compound; symmetry; system; theory; calculated band gap [eV]; experimental value
YNi2Pb; P63/mmc; -; HSE06; 0.00; -
gadolinium orthoniobate; C2/c, No. 15; (001) in-plane biaxial strain of +3%; DD-PBE0; 5.69; unstrained GdNbO4 (monoclinic fergusonite, C2/c): band gap = 4.93 eV (powder, UV-vis diffuse reflectance)
rubidium indium iodide (RbIn3I4); Cmmm, No. 65; -; evGW@r2SCAN; 3.22; -
CdTeMoO6; P21212; on the lattice of CoTeMoO6; r²SCAN; 3.19; unstrained CdTeMoO6 (tetragonal, P-421m): band gap = 3.59 eV
sodium chromium hydride (Na3CrH6); C2/m, No. 12; (001) biaxial strain, ε_∥ = -1.5%, ε_⊥ = 0; LDA; 1.41; -
intermetallic Ti2Cr; I4/mmm, No. 139; (001) in-plane biaxial strain of -3%; TASK; 0.00; -
C16H22O8; P-1, No. 2; -; r2SCANh; 3.60; -
zirconium palladium silicide (ZrPdSi); Pnma, No. 62; pressure: 6 GPa; GGA-PBEsol; 0.00; -
iron palladium antimonide (FePdSb); P4/nmm, No. 129; up-down-up-down spin configuration; HSE06; 0.00; -
BAlN2; Pca2_1, No. 29; -; PBE0; 6.75; -
Mg4NiRhPd2Sb4; I222, No. 23; -; r²SCAN; 0.00; -
indium bismuth telluride (In2BiTe); R-3m, No. 166; -; HSE06; 0.00; -
zinc blende Si0.5Sn0.5; -; (111) biaxial strain, ε_∥ = +1.5%, ε_⊥ = 0; SCAN0; 1.60; -
Ca2NiAu3Ga4; P-4m2; +3.6% biaxial strain in the (100) plane; HISS; 0.00; -
Ta3W; Immm; +1.8% shear strain between [100] and [010]; HSE12s+SOC; 0.00; -
Tl4CdHgSi2Te8; P-42m; -; SOGGA11-X; 2.52; -